{"compound": "Sr2BaO3", "space_group": "P-3m1", "method": "r2SCAN0", "remark": "without LO-TO splitting", "top zone-centre optical mode [cm^-1]": 449}
{"compound": "Al2Te4O11", "space_group": "Pc", "method": "HSE06 hybrid DFT", "remark": "without LO-TO splitting", "top zone-centre optical mode [cm^-1]": 858}
{"compound": "CaCd3O4", "space_group": "Cmmm", "method": "r2SCANh", "remark": "without LO-TO splitting", "top zone-centre optical mode [cm^-1]": 483}
{"compound": "AlZnSbTe", "space_group": "Pmn21", "method": "HSE06 hybrid DFT", "remark": "without LO-TO splitting", "top zone-centre optical mode [cm^-1]": 338}
{"compound": "Sr4V4O11", "space_group": "C2/m", "method": "r2SCAN meta-GGA", "remark": "without LO-TO splitting", "top zone-centre optical mode [cm^-1]": 861}
{"compound": "Ti2SiO6", "space_group": "P-31m", "method": "B3LYP", "remark": "without LO-TO splitting", "top zone-centre optical mode [cm^-1]": 783}
{"compound": "Fe2GeO4", "space_group": "Fd-3m", "method": "r2SCAN meta-GGA", "remark": "without LO-TO splitting", "top zone-centre optical mode [cm^-1]": 715, "expt.": "highest zone-centre phonon 756 cm⁻¹ (Raman)"}
{"compound": "W2Sr3O9", "space_group": "R-3c", "method": "HSE06 hybrid DFT", "remark": "without LO-TO splitting", "top zone-centre optical mode [cm^-1]": 917}
{"compound": "ordered Sr1.5Ca0.5NCl", "space_group": "Cm", "method": "r2SCAN meta-GGA", "remark": "without LO-TO splitting", "top zone-centre optical mode [cm^-1]": 438}
{"compound": "Y13Gd3O24", "space_group": "P1", "method": "r2SCAN meta-GGA", "remark": "without LO-TO splitting", "top zone-centre optical mode [cm^-1]": 587}
{"compound": "V2Al4O9", "space_group": "P-3c1", "method": "r2SCAN+U", "remark": "without LO-TO splitting", "top zone-centre optical mode [cm^-1]": 813}
{"compound": "β′-MoO3", "space_group": "P21/c", "method": "r2SCAN+U", "remark": "without LO-TO splitting", "top zone-centre optical mode [cm^-1]": 1029, "expt.": "MoO3 (Pnma): highest zone-centre phonon 996 cm⁻¹ (298 K, b_u Mo-O stretch, infrared)"}
{"compound": "ordered MgSe0.2S0.8", "space_group": "I4/mmm", "method": "r2SCAN meta-GGA", "remark": "without LO-TO splitting", "top zone-centre optical mode [cm^-1]": 358}
{"compound": "Nb4Ti3Ba8O24", "space_group": "P3m1", "method": "r2SCANh", "remark": "without LO-TO splitting", "top zone-centre optical mode [cm^-1]": 877}
{"compound": "cubic SnSrO3", "method": "r2SCAN meta-GGA", "remark": "without LO-TO splitting", "top zone-centre optical mode [cm^-1]": 703}
{"compound": "dolomite-type BaSnB2O6", "method": "r2SCANh", "remark": "without LO-TO splitting", "top zone-centre optical mode [cm^-1]": 1257}
{"compound": "Al2GaN3", "space_group": "Cm", "method": "r2SCANh", "remark": "without LO-TO splitting", "top zone-centre optical mode [cm^-1]": 804}
{"compound": "weberite Ca2Sb2O7", "method": "r2SCAN meta-GGA", "remark": "without LO-TO splitting", "top zone-centre optical mode [cm^-1]": 841}
{"compound": "Mg2SnO4", "space_group": "Cmc21", "method": "r2SCAN0", "remark": "without LO-TO splitting", "top zone-centre optical mode [cm^-1]": 736}
{"compound": "Cs2TeS2", "space_group": "Cmc21", "method": "r2SCAN+rVV10", "remark": "without LO-TO splitting", "top zone-centre optical mode [cm^-1]": 344}
{"compound": "WCa2O5", "space_group": "P21/c", "method": "HSE06 hybrid DFT", "remark": "without LO-TO splitting", "top zone-centre optical mode [cm^-1]": 892}
{"compound": "orthorhombic perovskite TiBaO3", "method": "r2SCANh", "remark": "without LO-TO splitting", "top zone-centre optical mode [cm^-1]": 557, "expt.": "highest zone-centre phonon 532 cm⁻¹ (Raman scattering)"}
{"compound": "WSn3O6", "space_group": "P1", "method": "r2SCAN meta-GGA", "remark": "without LO-TO splitting", "top zone-centre optical mode [cm^-1]": 846}
{"compound": "InCuGeS4", "space_group": "I-4", "method": "r2SCAN+rVV10", "remark": "without LO-TO splitting", "top zone-centre optical mode [cm^-1]": 386}